Simulation summary

tetragonal CoPdSn4 (space group P4/mmm, tetragonal)
functional: GGA-PBE
remark: doubtful: it includes the strain energy of another functional's geometry
formation energy from the elements: -0.2 eV per atom

monoclinic AgNi2Al3 (space group P2/m, monoclinic)
functional: GGA-PBEsol
DOS within ~0.2 eV of E_F: 0.308 states/eV per atom

monoclinic Ge2Si4C (space group Cm, monoclinic), -1% equibiaxial strain in (010)
functional: LDA
average volume per atom: 17 A^3/atom

monoclinic ordered Sb2S1.5Se1.5 (space group Pm, monoclinic)
functional: r²SCAN+D3(BJ)
shortest S nearest-neighbour distance: 2.461 Å
longest S–neighbour distance in the first coordination sphere: 2.696 Å

Ba2CeTiO6 (space group P4/mmm)
functional: GGA-PBEsol
average volume per atom: 15 A^3/atom

triclinic NiVMoO7 (space group P-1, triclinic)
functional: PBE+U
maximum site-projected spin moment: 1.830 Bohr magnetons

HfSi (space group Fm-3m)
functional: MACE-MPA-0 (machine-learned potential)
average volume per atom: 19 A^3/atom
lab value: HfSi (Pnma): volume 16.97 Å³/atom (diffraction)

trigonal ordered Sn0.2Si0.8C (space group P3m1, trigonal)
functional: HSE06@PBE
calculated minimum direct band gap: 3.217 eV

tetragonal Cs2PbSnCl6 (space group P4/m, tetragonal)
functional: GGA-PBEsol
harmonic mean of the directional hole effective masses: 0.167 mₑ

monoclinic Sr4Cd4Pb3Te3 (space group Cm, monoclinic), -4.5% equibiaxial strain in (001)
functional: PET-OMAD-S (machine-learned potential)
E(ε) − E(0): 18.04 meV per atom
mean in-plane stress σ_∥ (positive = tensile): -2.167 GPa

monoclinic ordered Cs0.5Rb0.5BiF4 (space group P2/m, monoclinic), +1% equibiaxial strain in (010)
functional: GGA-PBEsol
calculated minimum direct band gap: 4.546 eV

tetragonal Lu2CoAl8 (space group P4/mmm, tetragonal), at 6 GPa
functional: GGA-PBE
DOS within ~0.4 eV of E_F: 0.299 states/eV per atom

orthorhombic ordered WGe0.5Si1.5 (space group Amm2, orthorhombic), [100] axis strained uniaxially by +1%
functional: GGA-PBE
average volume per atom: 14 A^3/atom

SbVSe4 (space group P-6m2), +2% biaxial strain in the (0001) plane
functional: PBE+D3(BJ)
unit-cell parameter a: 3.538 Å
c-axis length: 12.60 Å
ρ_calc: 5.939 g/cm3
avg. NN distance r_NN: 2.669 Å
shortest Se nearest-neighbour distance: 2.552 Å
longest Se–neighbour distance in the first coordination sphere: 2.786 Å

BaPbZr2O6 (space group Amm2), -2% biaxial strain in the (100) plane
functional: GGA-PBEsol
electron band mass: 0.63 mₑ

GaS, sheet
functional: HSE06@PBE
ionization potential (IP): 6.7 eV

monoclinic FeNiO2 (space group C2/m, monoclinic), [010] axis strained uniaxially by +0.5%
functional: SevenNet-l3i5 (machine-learned potential)
remark: doubtful: it relaxed to a cell whose proportions differ from the given one's by over 8%
average volume per atom: 10 A^3/atom

trigonal ordered SnS0.5SeTe0.5 (space group P3m1, trigonal)
functional: LDA
DOS within ~0.2 eV of E_F: 0.440 states/eV per atom

orthorhombic Nb4CAs3 (space group Pmmm, orthorhombic)
functional: SevenNet-0 (machine-learned potential)
average volume per atom: 16 A^3/atom

rhombohedral CdTiPAs (space group R3m, rhombohedral), +2% equibiaxial strain in (0001)
functional: GGA-PBEsol
strain component in the direction normal to (0001): -3.111 %

FeB (space group Pnma), no spin
functional: r²SCAN
DOS within ~0.2 eV of E_F: 0.878 states/eV per atom

NaLi2F3 (space group P2/m), +1% biaxial strain in the (010) plane, other dimensions held
functional: GGA-PBEsol
E(ε) − E(0): 0.395 meV per atom
mean in-plane stress σ_∥ (positive = tensile): 1.461 GPa

h-BN (space group P63/mmc), -1.5% biaxial strain in the (0001) plane
functional: GW (G0W0 from PBE)
calculated minimum direct band gap: 5.279 eV
lab value: BN (hexagonal (layered), P63/mmc): smallest direct gap 6.42 eV (film, 300 K, photocurrent excitation spectroscopy)

monoclinic HfMn3Fe3SiGe5 (space group P2, monoclinic), -1.6% equibiaxial strain in (100)
functional: MACE-MPA-0 (machine-learned potential)
E(ε) − E(0): 6.652 meV per atom
mean in-plane stress σ_∥ (positive = tensile): -5.034 GPa

tetragonal Eu4Pd8Cu4C (space group P4/mmm, tetragonal)
functional: PBE+U
unit-cell parameter a: 4.306 Å
c-axis length: 16.25 Å

NbTiN2 (space group P-6m2)
functional: MS2
formation energy from the elements: -1.4 eV per atom

tetragonal Gd2O2Se (space group I4/mmm, tetragonal)
functional: GGA-PBEsol
average volume per atom: 18 A^3/atom
lab value: Gd2O2Se (P-3m1): volume 17.81 Å³/atom (diffraction)

orthorhombic ordered Sn0.5Si0.5O2 (space group Cmmm, orthorhombic), +2.4% biaxial strain parallel to (001), zero out-of-plane strain
functional: GGA-PBE
remark: without LO-TO splitting
highest-frequency Γ mode without LO–TO splitting: 747 1/cm

orthorhombic In3Sb (space group Pmm2, orthorhombic), -2.4% equibiaxial strain in (100)
functional: GGA-PBE
remark: doubtful
DOS within ~0.2 eV of E_F: 0.488 states/eV per atom
mean magnitude of the group velocity on the Fermi surface: 7.473 10⁵ m/s
E(ε) − E(0): 7.947 meV per atom

monoclinic Si4C3Ge (space group Cm, monoclinic), [001] axis strained uniaxially by -1%
functional: GGA-PBEsol
DOS within ~0.2 eV of E_F: 0.109 states/eV per atom
E(ε) − E(0): 1.150 meV per atom
uniaxial stress σ (positive in tension): -2.790 GPa

orthorhombic Ir2PtNi (space group Pmmm, orthorhombic)
functional: GGA-PBEsol
average volume per atom: 13 A^3/atom

cubic ordered Mg0.75Zn0.25O (space group Pm-3m, cubic), +1.2% shear, axes [001] and [110]
functional: RPBE
E(ε) − E(0): 0.500 meV per atom
τ: 1.447 GPa